{"compound": "Cu2NiSn", "space_group": "Amm2", "method": "GGA-PBEsol", "volume per atom [Å³/atom]": 13.3, "experiment": "Cu2NiSn (Fm-3m): volume = 13.26 Å³/atom (diffraction)"}
{"compound": "Ba3SiSe", "space_group": "P3m1", "method": "GGA-PBE", "computed direct gap E_g,dir [eV]": 0.420}
{"compound": "InTe", "system": "isolated sheet", "method": "r²SCAN", "remark": "without LO-TO splitting", "ω_max(Γ) [cm⁻¹]": 206}
{"compound": "zinc-blende ZnS", "space_group": "F-43m", "system": "-2.4% biaxial strain in the (001) plane", "method": "GGA-PBE", "volume per atom [Å³/atom]": 19.8, "experiment": "unstrained ZnS (F-43m): volume = 19.09 Å³/atom (diffraction)"}
{"compound": "ScGaO3", "space_group": "Cm", "method": "PBE+rVV10L", "computed direct gap E_g,dir [eV]": 2.796}
{"compound": "Mg3H4O5", "space_group": "P-3m1", "system": "+1% strain applied along the [1-100] axis", "method": "r2SCAN+D3(BJ)", "volume per atom [Å³/atom]": 8.1}
{"compound": "ZrS2", "space_group": "P-3m1", "system": "under biaxial strain of -2.25% in the (0001) plane, other dimensions fixed", "method": "HSE06@PBE", "computed direct gap E_g,dir [eV]": 2.350}
{"compound": "CrTa", "space_group": "Cmmm", "method": "MACE-MPA-0 (machine-learned potential)", "softest optical mode frequency at q = 0 (negative if unstable) [cm⁻¹]": 172.7}
{"compound": "Ni4GeSi3", "space_group": "Pm", "system": "+0.5% uniaxial strain along [100]", "method": "GFN1-xTB (tight binding)", "remark": "doubtful: it relaxed to a cell whose proportions differ from the given one's by over 8%", "strain energy [meV per atom]": 0.060, "uniaxial stress (tension positive) [GPa]": 0.367}
{"compound": "ordered Ge0.125Si0.875", "space_group": "Cm", "system": "at 1 GPa", "method": "GGA-PBEsol", "unit cell dimension a [Å]": 12.76, "unit-cell parameter b [Å]": 3.849, "unit-cell parameter c [Å]": 6.660, "D_calc [g cm⁻³]": 2.777, "mean nearest-neighbour distance [Å]": 2.346, "shortest Si–neighbor distance in the first coordination shell [Å]": 2.336}
{"compound": "Ruddlesden–Popper Sr3Ti2O7", "system": "(001)-plane biaxial strain: -2%", "method": "AM05", "conduction-band effective mass [mₑ]": 0.55}
{"compound": "WMoS3O", "space_group": "P1", "method": "r²SCAN", "volume per atom [Å³/atom]": 16.0}
{"compound": "ordered Sn0.5Ge0.5O2", "space_group": "Cmmm", "method": "GGA-PBEsol", "modulus of rigidity (Hill average) [GPa]": 105.2, "VRH Young's modulus [GPa]": 270.5}
{"compound": "InBNSb", "space_group": "Pmm2", "method": "GGA-PBEsol", "D_calc [g cm⁻³]": 6.108, "mean nearest-neighbour distance [Å]": 1.973, "unit cell dimension a [Å]": 2.714, "unit-cell parameter b [Å]": 3.241, "unit-cell parameter c [Å]": 8.078, "mean distance between the indium site and the 2 closest atoms [Å]": 2.378}
{"compound": "FePt2Ni", "space_group": "Cmmm", "system": "under biaxial strain of +2% in the (001) plane, other dimensions fixed", "method": "GGA-PBEsol", "density of states within about 0.4 eV of the Fermi energy [states/eV per atom]": 1.219, "maximum spin magnetic moment on a single atom [Bohr magnetons]": 3.016, "average in-plane stress (tensile positive) [GPa]": 9.972}
{"compound": "spinel ZnMn2O4", "method": "GGA-PBE", "remark": "not the ground state", "maximum spin magnetic moment on a single atom [Bohr magnetons]": 3.827}